r2SCAN run on tetragonal Tl2BaSnSe4 in I-42m, #121 finished: volume = 31 Å³ per atom
r2SCAN run on monoclinic BeSi2O5 in P2/c, #13 finished: volume = 12 Å³ per atom
r2SCAN run on cubic BaSbO3 in Fm-3m, #225 finished: volume = 15 Å³ per atom
r2SCAN run on α-tantalum hemicarbide in P-3m1, #164 finished: volume = 14 Å³ per atom [experiment: volume = 13.77 Å³/atom (293 K, diffraction)]
vdW-DF-cx run on orthorhombic bismuth antimonide in Amm2, #38 finished: volume = 31 Å³ per atom
r²SCAN+rVV10 run on tetragonal LiBiSb2 in P4/mmm, #123 finished: volume = 26 Å³ per atom
r2SCAN run on trigonal Y4BCF4 in P-3m1, #164 finished: volume = 15 Å³ per atom
r2SCAN run on tetragonal MoGeSi in I4mm, #107 finished: volume = 14 Å³ per atom
r2SCAN run on tetragonal Li5TiN3 in I-4m2, #119 finished: volume = 10 Å³ per atom
r²SCAN+D4 run on monoclinic NbSe2Br2 in C2/m, #12 finished: volume = 26 Å³ per atom [experiment: volume = 25.58 Å³/atom (293 K, diffraction)]
r²SCAN+D4 run on trigonal Ga3AsO6 in P-3, #147 finished: volume = 11 Å³ per atom
LDA run on orthorhombic Li2YF5 in Pmmn, #59 finished: volume = 11 Å³ per atom